## HfPb4Ge5 (space group I-4)
PET-OMat-S (machine-learned potential) results
C44: 14.43 GPa
Poisson's ratio (Voigt–Reuss–Hill average): 0.371
longitudinal sound speed in the polycrystalline material: 2.800 km/s
transverse elastic wave velocity in the polycrystal: 1.270 km/s
Debye temperature (elastic): 133.4 K

## SnSiO4 (space group P-3m1)
MACE-MPA-0 (machine-learned potential) results
C44: 3.58 GPa

## Ru₄PtNi₃ (space group P4/mmm, tetragonal)
PET-OMat-S (machine-learned potential) results
C44: 167.9 GPa
Poisson's ratio (Voigt–Reuss–Hill average): 0.302
longitudinal sound speed in the polycrystalline material: 5.666 km/s
transverse elastic wave velocity in the polycrystal: 3.016 km/s
Debye temperature (elastic): 427.3 K

## YSc₂Al₂N₅ (space group R3̄m, rhombohedral)
PET-MAD-S 1.6 (machine-learned potential) results
C44: 135.7 GPa

## InAlBi₂ (space group P3m1, trigonal)
PBE+D3(BJ) results
C44: 14.50 GPa
Poisson's ratio (Voigt–Reuss–Hill average): 0.304
longitudinal sound speed in the polycrystalline material: 3.069 km/s
transverse elastic wave velocity in the polycrystal: 1.628 km/s
Debye temperature (elastic): 165.3 K

## Li₃LaPBi (space group P3m1, trigonal)
SevenNet-0 (machine-learned potential) results
C44: 20.74 GPa
Poisson's ratio (Voigt–Reuss–Hill average): 0.305
longitudinal sound speed in the polycrystalline material: 3.821 km/s
transverse elastic wave velocity in the polycrystal: 2.022 km/s
Debye temperature (elastic): 242.9 K

## InGaSb2 (space group P3m1)
PET-OMAD-S (machine-learned potential) results
C44: 18.67 GPa
Poisson's ratio (Voigt–Reuss–Hill average): 0.292
Vickers hardness (empirical model): 3.202 GPa
longitudinal sound speed in the polycrystalline material: 3.577 km/s
transverse elastic wave velocity in the polycrystal: 1.940 km/s
Debye temperature (elastic): 204.0 K

## Ba₃RhMn₂O₉ (space group R3m, rhombohedral)
PET-OMat-S (machine-learned potential) results
C44: 28.44 GPa
Poisson's ratio (Voigt–Reuss–Hill average): 0.280
longitudinal sound speed in the polycrystalline material: 4.994 km/s
transverse elastic wave velocity in the polycrystal: 2.761 km/s
Debye temperature (elastic): 380.6 K

## MgCd₂ZnS₄ (space group P3m1, trigonal)
PET-MAD-S 1.6 (machine-learned potential) results
C44: 16.61 GPa
Poisson's ratio (Voigt–Reuss–Hill average): 0.356
longitudinal sound speed in the polycrystalline material: 4.706 km/s
transverse elastic wave velocity in the polycrystal: 2.223 km/s
Debye temperature (elastic): 261.1 K

## rock-salt LaO (space group Fm3̄m, cubic)
PBEsol results
C44: 53.25 GPa
Poisson's ratio (Voigt–Reuss–Hill average): 0.286
longitudinal sound speed in the polycrystalline material: 5.498 km/s
transverse elastic wave velocity in the polycrystal: 3.012 km/s
Debye temperature (elastic): 392.1 K
measured: Debye temperature = 305 K (polycrystal, calorimetric, normal-state heat capacity)

## LiCoGa₂ (space group Fm3̄m, cubic)
PBEsol results
C44: 100.5 GPa
Poisson's ratio (Voigt–Reuss–Hill average): 0.288
longitudinal sound speed in the polycrystalline material: 5.359 km/s
transverse elastic wave velocity in the polycrystal: 2.924 km/s
Debye temperature (elastic): 420.2 K

## Ga6Al2P7As (space group P3m1)
GFN1-xTB (tight binding) results
C44: 29.91 GPa
Poisson's ratio (Voigt–Reuss–Hill average): 0.270
Vickers hardness (empirical model): 5.568 GPa
longitudinal sound speed in the polycrystalline material: 5.735 km/s
transverse elastic wave velocity in the polycrystal: 3.221 km/s
Debye temperature (elastic): 379.1 K